Simulation summary

formula & space group & functional & result & experiment \\
\hline
cubic lutetium(III) oxide & - & optB86b-vdW & formation energy -3.73 eV/atom & formation enthalpy = -1878 kJ/mol (C-type) \\
BaTi5O11 & P21/c & revPBE+D3 & volume 11.8 Å³/atom & volume = 11.77 Å³/atom (diffraction) \\
rhombohedral Sb & R-3m & r²SCAN+D4 & volume 30.8 Å³/atom & volume = 30.21 Å³/atom (299 K, diffraction) \\
rock-salt thorium nitride & - & optB88-vdW & volume 17.4 Å³/atom & volume = 17.07 Å³/atom (diffraction) \\